DFT results

Compound & Space group & Case & Functional & Remark & Result & measured \\
\hline
2H-tungsten diselenide & - & (0001) in-plane biaxial strain of +0.75% & rev-vdW-DF2 & without LO-TO splitting & ω_max(Γ) 298 cm⁻¹ & unstrained WSe2 (P63/mmc): highest zone-centre phonon = 310 cm⁻¹ (resonant Raman scattering) \\
InO₇Si₂Y & C2, No. 5 & - & DFT-LDA & - & mean atomic volume 12.1 Å³/atom & - \\
Al₂Cu₄HfY & P6̄m2, No. 187 & - & MACE-MPA-0 (machine-learned potential) & - & formation enthalpy -0.34 eV/atom & - \\
aluminum diboride & P6/mmm, No. 191 & - & DFT-LDA & - & mean atomic volume 8.3 Å³/atom & - \\